DFT results

Calculations on lonsdaleite-type Sn ((0001) in-plane biaxial strain of -1.5%, no out-of-plane cell relaxation) with HSE yield a density of states within about 0.2 eV of the Fermi energy of 0.009 states/eV per atom, a strain energy of 5.792 meV per atom and an average in-plane stress (tensile positive) of -1.797 GPa. Calculations on Sr3MgO (Pm-3m, no. 221) with r²SCAN yield a density of states within about 0.4 eV of the Fermi energy of 0.644 states/eV per atom and an ω_max(Γ) of the simulation cell of 201.0 cm^-1. Calculations on Zr2N2S (I4/mmm, no. 139) with r²SCAN yield a computed smallest valence-to-conduction band gap at the same k-point of 1.554 eV. With M08-HX, we obtain for Mg2PbSnS4 (P2/m) a computed band gap Eg of 2.9 eV. Calculations on SrPt2Hg3 (P6/mmm, no. 191) (in the SrPt2Zn3 lattice) with GGA-PBEsol yield a lowest optical phonon frequency at Γ (imaginary shown as negative) of -53.33 cm^-1. Calculations on alpha-quartz GeO2 (+3% biaxial strain parallel to (0001)) with PET-OMAD-S (machine-learned potential) yield a volume of 14 A^3/atom. Experiment gives unstrained GeO2 (P3221) a volume of 13.53 Å³/atom (diffraction). With MS-PBEl, we obtain for SrSiN2 (Cmce, no. 64) a ΔHf of -1.1 eV/atom. Calculations on K3AlP2 (Ibam, no. 72) ((001) in-plane biaxial strain of +2.4%, no out-of-plane cell relaxation) with DSH yield a computed band gap Eg of 1.8 eV. With GGA-PBEsol, we obtain for VSn (I4/mmm, no. 139) a phonon-induced electrical resistivity parallel to the basal plane at 300 K of 30.27 micro-ohm cm, a 300 K lattice-scattering resistivity along c of 223.0 micro-ohm cm, a λ of 0.456 and an electronic mean free path at T = 300 K of 3.513 nm. With HSE, we obtain for Ti3Sn (I4/mmm, no. 139) a density of states within about 0.2 eV of the Fermi energy of 0.766 states/eV per atom and an average vF of 3.174 10⁵ m/s. Calculations on wurtzite BP (-3.6% uniaxial deformation along [0001], cell otherwise fixed) with GGA-PBEsol yield a lowest optical phonon frequency at Γ (imaginary shown as negative) of 195.5 cm^-1, a mean clamped-ion dielectric constant of 9.260, a long-wavelength index of refraction (isotropic average) of 3.043 and an optical anisotropy Δn (ne − no) of 0.031. As measured, unstrained BP (F-43m) has an electronic permittivity of 7.8 (300 K). As measured, unstrained BP (zincblende, F-43m) has a refractive index of 3.1 (300 K). With PET-OMAD-S (machine-learned potential), we obtain for MoSn2 (I4/mcm, no. 140) a volume of 20 A^3/atom. With PET-MAD-S 1.6+D3(BJ) (machine-learned potential), we obtain for SrHfO3 (Cmcm, no. 63) (+2% biaxial strain parallel to (001)) a strain energy of 10.56 meV per atom and an average in-plane stress (tensile positive) of 6.254 GPa. Calculations on Ni5Al3 (Cmmm, no. 65) (+3% biaxial strain parallel to (010)) with GGA-PBEsol yield a density of states within about 0.2 eV of the Fermi energy of 0.463 states/eV per atom, a strain energy of 14.15 meV per atom and an average in-plane stress (tensile positive) of 6.087 GPa. With r²SCAN, we obtain for GaNbO4 (Pnc2, no. 30) (remark: without LO-TO splitting) a highest Γ-point phonon frequency of 854 cm^-1. With WC, we obtain for TaPt (P4/mmm, no. 123) a density of states within about 0.2 eV of the Fermi energy of 0.557 states/eV per atom and an average vF of 6.306 10⁵ m/s. With r²SCAN, we obtain for Ba2SrS3 (P-3m1, no. 164) a compression modulus of 47 GPa. Calculations on rhombohedral KNbO3 (R3m) (+1% biaxial strain in the (0001) plane) with r²SCAN yield an εs of 30. As measured, unstrained KNbO3 (Amm2) has a static permittivity of 1000 (component relevant to r42). Calculations on Rb5NaC2O6F2 (Pm, no. 6) with HSE yield a volume of 19 A^3/atom. Calculations on CaCuP (P6_3/mmc, no. 194) with r²SCAN yield a volume of 18 A^3/atom. Calculations on Cs2CdSnBr6 (Fm-3m, no. 225) with BEEF-vdW yield a Hill-averaged Poisson ratio of 0.302, a longitudinal sound speed in the polycrystalline material of 2.858 km s⁻¹, a polycrystalline transverse sound velocity of 1.523 km s⁻¹ and a ΘD (elastic) of 148.9 K. With GGA-PBEsol, we obtain for PbAl2ZrO6 (P-3m1, no. 164) (remark: doubtful) a mean clamped-ion dielectric constant of 5.381 and a long-wavelength index of refraction (isotropic average) of 2.320. Calculations on CdN6 (C2) with optB88-vdW yield a volume of 14 A^3/atom. Calculations on Ga5N3As2 (R3m, no. 160) (+1% biaxial strain parallel to (10-10)) with GGA-PBEsol yield a lowest optical phonon frequency at Γ (imaginary shown as negative) of 44.44 cm^-1. With HSE, we obtain for Co2SiGe2 (P-3m1, no. 164) a lowest optical phonon frequency at Γ (imaginary shown as negative) of 148.3 cm^-1. With GGA-PBEsol, we obtain for VPtGa (P-62m, no. 189) a volume of 14 A^3/atom. Calculations on SrCaAl2Si2O8F2 (C2, no. 5) (-1.5% biaxial strain parallel to (010)) with PET-OMAD-S (machine-learned potential) yield a strain energy of 4.097 meV per atom and an average in-plane stress (tensile positive) of -4.040 GPa. Calculations on zinc-blende ZnS (F-43m) with Stillinger-Weber (force field) (remark: without LO-TO splitting) yield a highest Γ-point phonon frequency of 473 cm^-1. When ZnS (F-43m) is measured, the highest zone-centre phonon is 277.5 cm⁻¹ (16 K, Raman scattering). Calculations on Ba2Ca2Ag4AsP3 (Cm, no. 8) with r²SCAN yield a ΔHf of -0.9 eV/atom. With HSE, we obtain for Rb3AuI2 (I4/mmm, no. 139) a ΔHf of -1.2 eV/atom. Calculations on Sr3Ag2PdZn3Ga3 (Cm) with r²SCAN yield a Pd–neighbour distance averaged over the 6 closest atoms of 2.636 Å and an Ag–neighbour distance averaged over the 6 closest atoms of 2.693 Å. Calculations on W2TaSi2C5 (P3m1, no. 156) with HSE yield a density of states within about 0.2 eV of the Fermi energy of 0.217 states/eV per atom.